Calculated properties

formula  space group  system  functional  computed VBM–CBM gap [eV]  experiment
Cr₂NiS₄  Fd3̄m, #227  -  r²SCAN  0.0  -
Mg2Zr3F15  P2/m  -  r²SCAN  0.0  -
BaTeO₃  P2₁/m, #11  -  HSE  3.9  band gap 3.7 eV (powder, diffuse reflectance)
LaF₃  P6₃/mmc, #194  -  HSE  9.5  LaF3 (P-3c1): band gap 10.0 eV (approximate)
Li3AsSe4  I-42m  -  HSE  2.5  -
AgCsBr₃  I4/mmm, #139  -  HSE  0.0  -
BeNi₉Ta₂  P3̄m1, #164  -  GGA-PBEsol  0.0  -
U₂PN₂  P3̄m1, #164  -  r²SCAN  0.0  -
NaCs₂P₇  Cc, #9  -  HSE  2.8  -
VTaB₂  Amm2, #38  no spin  r²SCAN  0.0  -
InTlS₂-III  P6₃/mmc, #194  -  HSE  1.0  InTlS2 (layered, C2/c): band gap 2.28 eV (fundamental absorption edge)
Co₂Cs₂O₅  R3̄m, #166  -  r2SCAN+U  1.8  -
Tc₃WN₃Cl₉  Cm, #8  -  r2SCAN+U+rVV10  1.1  -
Ba2MgF6  I4/mmm  -  GW (G0W0 from r2SCAN)  11.0  -
LiLuOF2  P21/c  -  HSE06 with spin-orbit coupling  6.5  -
ThVO3  Pnma  -  r2SCAN+U  2.2  -
HfWO5  P4/nmm  -  HSE  4.0  -
Be₂CaN₂  I4/mcm, #140  -  HSE  2.8  -
InAgSe₂  R3̄m, #166  -  r2SCAN+rVV10  0.0  InAgSe2 (chalcopyrite, I-42d): band gap 1.24 eV
Rb2HfS3  Cmc21  -  GGA-PBE  3.0  -
MnCuGe  Cmcm  -  r²SCAN  0.0  -
LiCu3HfS4  P-43m  -  HSE  3.1  -
KMoS2  P-1  -  HSE  1.3  -
Pt₂TcLi  P6̄m2, #187  -  r²SCAN  0.0  -